Simulation summary

ordered Si0.5Sn0.5 (C2/c, monoclinic), (001)-plane biaxial strain: -1% by PBE → lattice parameter a 8.494 Å, b-axis length 8.490 Å, cell length c 7.306 Å, mass density 4.496 g/cm³, average distance from each atom to its closest neighbor 2.497 Å, shortest center-to-vertex distance in the Si coordination polyhedron 2.378 Å
ruthenium tetraboride (Pnnm, orthorhombic), uniaxially strained by -2.4% along [100] by PBE → lattice parameter a 4.643 Å, b-axis length 5.557 Å, cell length c 3.170 Å, mass density 5.860 g/cm³, average distance from each atom to its closest neighbor 1.798 Å, shortest center-to-vertex distance in the B coordination polyhedron 1.722 Å
ZrNiSi2 (Pmc21, orthorhombic), (100)-plane biaxial strain: +1% by r²SCAN → lattice parameter a 2.921 Å, b-axis length 6.882 Å, cell length c 6.024 Å, mass density 5.653 g/cm³, average distance from each atom to its closest neighbor 2.455 Å, shortest center-to-vertex distance in the Zr coordination polyhedron 2.755 Å
molybdic anhydride, atomically thin sheet by PBEsol → lattice parameter a 3.678 Å, b-axis length 3.855 Å, average distance from each atom to its closest neighbor 1.761 Å, geometric thickness (center to center of the outermost atoms) 6.271 Å, shortest center-to-vertex distance in the Mo coordination polyhedron 1.673 Å, maximum first-shell Mo–neighbour separation r_max 2.116 Å
Ni5Cu3In4 (P3m1, trigonal), uniaxially strained by +2% along [0001] by PBEsol → lattice parameter a 4.219 Å, cell length c 10.78 Å, mass density 9.428 g/cm³, average distance from each atom to its closest neighbor 2.571 Å, shortest center-to-vertex distance in the Ni coordination polyhedron 2.544 Å, maximum first-shell Ni–neighbour separation r_max 3.097 Å
CaY6Ag (P-6m2, hexagonal) by PBE → lattice parameter a 7.127 Å, cell length c 5.638 Å, mass density 4.562 g/cm³, average distance from each atom to its closest neighbor 3.479 Å
CaCo2Ag3 (P6/mmm) by PBE → lattice parameter a 9.216 Å, cell length c 4.502 Å
Ba2AgO6I (Fm-3m, cubic), pressure: 3 GPa by PBEsol → lattice parameter a 8.343 Å, mass density 6.925 g/cm³, average distance from each atom to its closest neighbor 2.153 Å, shortest center-to-vertex distance in the Ba coordination polyhedron 2.955 Å, maximum first-shell Ba–neighbour separation r_max 2.955 Å, ΔV/V0 -2.651 %
rubidium tribromoplumbate (Pm-3m, cubic), pressure: 2 GPa by LDA → lattice parameter a 5.621 Å, mass density 4.978 g/cm³, average distance from each atom to its closest neighbor 3.043 Å, average distance from the Br site to its 2 nearest neighbors 2.811 Å
Ga3PAsSb (P3m1, trigonal) by PBEsol → lattice parameter a 4.058 Å, cell length c 9.964 Å, mass density 5.104 g/cm³, average distance from each atom to its closest neighbor 2.438 Å
Sn2GeSi2 (R3m), +1% biaxial strain in the (0001) plane by PBEsol → lattice parameter a 4.236 Å, cell length c 51.20 Å, mass density 4.587 g/cm³, average distance from each atom to its closest neighbor 2.544 Å, shortest center-to-vertex distance in the Ge coordination polyhedron 2.392 Å, maximum first-shell Ge–neighbour separation r_max 2.658 Å
mu-Nb7Ni6, (0001)-plane biaxial strain: +1% by PBE → lattice parameter a 4.976 Å, cell length c 26.73 Å, mass density 8.713 g/cm³, average distance from each atom to its closest neighbor 2.570 Å, shortest center-to-vertex distance in the Nb coordination polyhedron 2.555 Å, maximum first-shell Nb–neighbour separation r_max 3.177 Å
Pt2CuAl (P4/mmm, tetragonal), uniaxially strained by +2.4% along [001] by PBEsol → lattice parameter a 3.910 Å, cell length c 3.584 Å, mass density 14.57 g/cm³, average distance from each atom to its closest neighbor 2.652 Å, shortest center-to-vertex distance in the Cu coordination polyhedron 2.652 Å, maximum first-shell Cu–neighbour separation r_max 2.765 Å
Ta2Ru2IrCo3 (C2/m, monoclinic) by PBEsol → lattice parameter a 9.096 Å, b-axis length 5.326 Å, cell length c 5.300 Å, mass density 14.70 g/cm³, average distance from each atom to its closest neighbor 2.635 Å, conventional-cell β 124.8 deg
FeCo6Pt (P4/mmm), -1.5% biaxial strain in the (110) plane by PBEsol → lattice parameter a 3.555 Å, cell length c 7.002 Å, mass density 11.35 g/cm³, average distance from each atom to its closest neighbor 2.459 Å, shortest center-to-vertex distance in the Pt coordination polyhedron 2.480 Å, maximum first-shell Pt–neighbour separation r_max 2.547 Å
ordered PtGe0.125Si0.875 (Cm, monoclinic) by PBE → lattice parameter a 12.07 Å, b-axis length 7.291 Å, cell length c 5.677 Å, mass density 12.17 g/cm³, average distance from each atom to its closest neighbor 2.448 Å, conventional-cell β 90.11 deg
Co2AlPb2 (P-3m1), -1% biaxial strain in the (0001) plane by LDA → lattice parameter a 3.952 Å, cell length c 6.659 Å, mass density 10.31 g/cm³, average distance from each atom to its closest neighbor 2.499 Å, shortest center-to-vertex distance in the Al coordination polyhedron 2.374 Å, maximum first-shell Al–neighbour separation r_max 2.374 Å
Bi5SbSe6 (P3m1) by PBE+D3(BJ) → lattice parameter a 4.196 Å, cell length c 22.57 Å, mass density 7.914 g/cm³, average distance from each atom to its closest neighbor 2.922 Å, shortest center-to-vertex distance in the Se coordination polyhedron 2.823 Å, maximum first-shell Se–neighbour separation r_max 3.085 Å
β-nickel monoaluminide, pressure: 12 GPa by r²SCAN → lattice parameter a 2.805 Å, mass density 6.445 g/cm³, average distance from each atom to its closest neighbor 2.429 Å, shortest center-to-vertex distance in the Ni coordination polyhedron 2.429 Å, maximum first-shell Ni–neighbour separation r_max 2.429 Å, ΔV/V0 -5.793 %; vs expt.: NiAl (Pm-3m) at ambient pressure: a = 2.88 Å, density = 5.86 g/cm³
W2MoN3 (P3m1, trigonal), (0001)-plane biaxial strain: -2% by PBE → lattice parameter a 2.872 Å, cell length c 19.45 Å, mass density 12.09 g/cm³, average distance from each atom to its closest neighbor 2.007 Å, shortest center-to-vertex distance in the Mo coordination polyhedron 1.990 Å, maximum first-shell Mo–neighbour separation r_max 2.054 Å
IrCoNiSi6 (I4mm, tetragonal) by PBE → lattice parameter a 3.864 Å, cell length c 16.77 Å, mass density 6.345 g/cm³, average distance from each atom to its closest neighbor 2.353 Å, shortest center-to-vertex distance in the Ir coordination polyhedron 2.448 Å, maximum first-shell Ir–neighbour separation r_max 2.481 Å
Li2TaNbO6 (R3) by PBEsol → lattice parameter a 5.138 Å, cell length c 13.79 Å, mass density 6.062 g/cm³, average distance from each atom to its closest neighbor 1.932 Å, shortest center-to-vertex distance in the Ta coordination polyhedron 1.908 Å, maximum first-shell Ta–neighbour separation r_max 2.080 Å
Mo3C2P (R32), +1% biaxial strain in the (0001) plane by PBE → lattice parameter a 5.332 Å, cell length c 8.793 Å, mass density 7.891 g/cm³, average distance from each atom to its closest neighbor 2.251 Å, shortest center-to-vertex distance in the P coordination polyhedron 2.345 Å, maximum first-shell P–neighbour separation r_max 2.345 Å
ZrSiC2 (P63mc, hexagonal), (0001)-plane biaxial strain: +2% by PBEsol → lattice parameter a 3.352 Å, cell length c 11.11 Å, mass density 4.403 g/cm³, average distance from each atom to its closest neighbor 1.982 Å, shortest center-to-vertex distance in the Si coordination polyhedron 1.895 Å, maximum first-shell Si–neighbour separation r_max 2.013 Å